Calculated properties

NiPt5GeSi5 in Pm | DFT (PBE) | lattice constant a: 6.021 Å | lattice constant b: 3.459 Å | lattice constant c: 8.430 Å | density: 11.80 g/cm³ | mean distance to the nearest neighbour: 2.440 Å | β of the conventional cell: 91.66 °
anti-Ruddlesden-Popper Ca4Sb2O in I4/mmm | DFT (PBEsol) | density: 4.016 g/cm³ | mean distance to the nearest neighbour: 2.655 Å | lattice constant a: 4.641 Å | lattice constant c: 16.12 Å | mean distance from the Sb site to its 9 nearest neighbours: 3.256 Å; vs experiment: a = 4.677, c = 16.342 Å (diffraction)
Ti$_2$WAl$_5$ in Pmm2, no. 25 | DFT (PBEsol) | longest distance from Al to its first shell of neighbours: 2.946 Å
NaBiS2 in R-3m, +1.5% biaxial strain in the (0001) plane | DFT (PBE) | energy relative to the unstrained cell: 2.990 meV/atom | mean in-plane stress, positive in tension: 1.328 GPa
ordered ZnTe$_{0.75}$S$_{0.25}$ in Cm, no. 8, +3% uniaxial strain parallel to [010] | DFT (PBEsol) | lattice constant a: 15.33 Å | lattice constant b: 4.293 Å | lattice constant c: 7.107 Å | density: 5.411 g/cm³ | mean distance to the nearest neighbour: 2.486 Å | shortest distance from S to its first shell of neighbours: 2.363 Å
NbSSe, 2D sheet, keeping the MoSSe lattice | DFT (PBEsol) (remark: without LO-TO splitting) | highest zone-center phonon: 402 cm⁻¹
TaZr$_2$C$_2$N in P3m1, no. 156 | PET-OMAD-S (machine-learned potential) (remark: without LO-TO splitting) | highest zone-center phonon: 623 cm⁻¹
MoO$_2$Se in P4/mmm, no. 123 | PET-OMat-S (machine-learned potential) | lowest optical phonon at the zone centre (negative if imaginary): -222.0 cm⁻¹
AuAgPb$_3$ in C2, no. 5, keeping the AuAgSn$_3$ lattice | DFT (PBEsol) | density of states within about 0.2 eV of the Fermi level: 0.359 states/eV per atom
ScN in P63mc, on the lattice of InN | PET-OMat-S+D3(BJ) (machine-learned potential) | elastic constant C44: 57.97 GPa | Poisson's ratio (Hill average): 0.275 | longitudinal speed of sound in a polycrystal: 7.309 km/s | transverse speed of sound in a polycrystal: 4.072 km/s | elastic Debye temperature: 538.6 K; vs experiment: unstrained ScN (Fm-3m): Debye temperature = 721 K
ordered Ge$_{0.1}$Si$_{0.9}$ in R3m, no. 160, (0001) in-plane biaxial strain of +3% | GFN1-xTB (tight binding) | hole mass (harmonic mean over directions): 0.323 m_e | energy relative to the unstrained cell: 20.30 meV/atom | mean in-plane stress, positive in tension: 4.540 GPa
ordered W$_{0.25}$Mo$_{0.75}$Te$_2$ in Imm2, no. 44, -0.75% uniaxial strain parallel to [001] | DFT-LDA (remark: doubtful) | electron effective mass: 0.53 electron masses